Computed values

Within HSE, scandium gallium aluminum nitride (ScGaAl2N4) (#111) (under biaxial strain of +1% in the (001) plane) is found to have a calculated E_gap of 4.2 eV.
Within LDA, moganite (SiO2) (C2/c) is found to have a calculated E_gap of 5.7 eV. Measurements on SiO2 (phase not stated) find a band gap of 9.0 eV (300 K).
Within r²SCAN, GaPbIO6 (#149) (under biaxial strain of -0.5% in the (0001) plane) is found to have a calculated E_gap of 2.4 eV.
cesium silver chloride (Cs2AgCl) (#160) was studied in r²SCAN, where its calculated E_gap equals 1.7 eV.
Within GGA-PBEsol, MoCuNi2 (I4/mmm) is found to have a calculated E_gap of 0.0 eV.
Within HSE, magnesium niobium nitride (Mg2NbN3) (#15) is found to have a calculated E_gap of 2.3 eV.
ZrW2S5Se (#8) (under 6 GPa pressure) was studied in HSE, where its calculated E_gap equals 0.0 eV.
Within AM05, barium lanthanum tantalum oxide (Ba2LaTaO6) (#148) (under biaxial strain of +1.2% in the (10-10) plane) is found to have a calculated E_gap of 3.6 eV.
Within PBEsol+DMFT, TiMoSSe3 (#156) (under biaxial strain of +1.6% in the (0001) plane) is found to have a calculated E_gap of 0.0 eV.
chalcopyrite zinc tin phosphide (+2.4% equibiaxial strain in (100), other strain components zero) was studied in HSE, where its calculated E_gap equals 1.3 eV. Measurements on unstrained ZnSnP2 (I-42d) find a band gap of 1.69 eV (295 K, band-to-band photoluminescence).
Within DD-RSH-CAM, molybdenum dinitride (#187) (under 8 GPa pressure) is found to have a calculated E_gap of 1.2 eV.
intermetallic CoAuBi3 (#11) (under biaxial strain of -1% in the (001) plane) was studied in TM, where its calculated E_gap equals 0.0 eV.
Na3MoO3F3 (#146) was studied in PBE0-1/3, where its calculated E_gap equals 7.1 eV.
Within DSH+SOC, Pb5S2Se3 (#139) (remark: doubtful: the k-mesh, or the interpolation on it, may be too coarse) is found to have a calculated E_gap of 0.2 eV.
Within evGW0@r2SCAN, Sr2GeO4 (P21/m) (at 4 GPa) is found to have a calculated E_gap of 6.5 eV.
iron cobalt silicide (Fe2Co3Si) (#164) was studied in optB88-vdW, where its calculated E_gap equals 0.0 eV.